Calculated properties

| formula | symmetry | observed | theory | remark | calculated electronic band gap [eV] |
|---|---|---|---|---|---|
| cubic Ho₃Cu₃Sb₄ | I-43d | - | r2SCAN | 4f levels left out | 0.45 |
| tetragonal Hg₂Cd₂ZnSe₅ | I-4m2 | - | HSEsol | - | 0.70 |
| orthorhombic CsCuZrSe₃ | Cmcm | - | HSE06 | - | 1.04 |
| monoclinic Au₂Ta₄O₁₁ | Cc | - | an optimally tuned hybrid with spin-orbit coupling | - | 3.46 |
| tetragonal BaPtIn₆ | P4/mmm | - | r2SCAN | - | 0.00 |
| triclinic Na₂W₂O₇ | P-1 | - | DD-RSH-CAM with spin-orbit coupling | - | 6.61 |
| tetragonal garnet CaGeO₃ | - | - | HSE06 | - | 4.58 |
| Zn2PN3 | Cmc21 | band gap 4.2 eV (powder, N K-edge X-ray emission and absorption spectroscopy) | an optimally tuned hybrid with spin-orbit coupling | - | 4.66 |
| Zn2Sn3O8 | C2/m | - | HSE06 | - | 3.13 |
| dimorphite (As₄S₃) | - | - | r2SCAN+rVV10 | - | 2.12 |
| orthorhombic Ag₃AsS₄ | Pmn2₁ | - | HSE06 | - | 1.71 |
| orthorhombic Tb₃GaO₆ | Cmc2₁ | - | r2SCAN | 4f levels left out | 4.31 |
| orthorhombic Ca₂IrO₅ | Pnma | - | HSE06 | - | 1.85 |
| hexagonal CeNiIn | P-62m | - | PBEsol | - | 0.00 |
| cubic Ba₂SrSeO₆ | Fm-3m | - | HSE06 | - | 4.57 |
| tetragonal La₆Sn₃N₂ | I4/mmm | - | HSE06 | - | 0.00 |
| SrBi2Te4 | R-3m | - | HSE06 | - | 1.00 |
| Al4C2SeS | I-4 | - | HSE06 | - | 2.28 |
| hexagonal YGaO₃ | P6₃cm | - | r2SCANh | - | 4.58 |
| sellaite (MgF₂) | - | band gap 12.4 eV (reflectance) | GW (G0W0@r2SCAN) | - | 12.57 |
| triclinic Zr₃SnO₈ | P1 | - | DD-r2SCANH with spin-orbit coupling | - | 5.95 |
| tetragonal BaY₂PtO₅ | P4/mbm | - | HSE06 | - | 4.06 |
| pyrochlore Tb₂Sn₂O₇ | - | - | an optimally tuned hybrid | 4f levels left out | 5.29 |
| hexagonal Li₃Nb₇O₁₉ | P6₃/m | - | r2SCAN+rVV10 | - | 2.65 |
| Ba3IrAu | R3 | - | optB86b-vdW | - | 0.00 |
| monoclinic Sr₂ScSbO₆ | - | - | G0W0 with spin-orbit coupling | - | 6.57 |
| orthorhombic Ba₂PrInTe₅ | Cmc2₁ | - | HSE06 | 4f levels left out | 1.31 |
| orthorhombic ordered CdSe₀.₅S₀.₅ | Pna2₁ | - | TASK | - | 2.44 |
| rhombohedral ZnSiF₆ | R-3 | - | HSE06 | - | 8.60 |
| orthorhombic K₂LiAlAs₂ | Ibam | - | an optimally tuned hybrid with spin-orbit coupling | - | 2.77 |
| monoclinic LaIn₃S₆ | P2₁/m | - | HSE06 | - | 2.00 |
| rhombohedral ZnGeF₆ | R-3 | - | r2SCAN | - | 5.52 |